Simulation summary

crystal; space group; case; theory; cell volume per atom [A^3/atom]; measured
ZB gallium monoarsenide; -; uniaxial strain ∥ [110]: +1.6%; GFN1-xTB (tight binding); 24; unstrained GaAs (F-43m): volume 22.59 Å³/atom (diffraction)
Sr2Y2CP2; P-6m2; +3% uniaxial strain along [1-100]; PBE; 27; -
ordered GeS0.25Se0.75; Pmm2; at 6 GPa; rev-vdW-DF2; 20; -
YInN2; Cm; -; PET-MAD-S 1.6+D3(BJ) (machine-learned potential); 13; -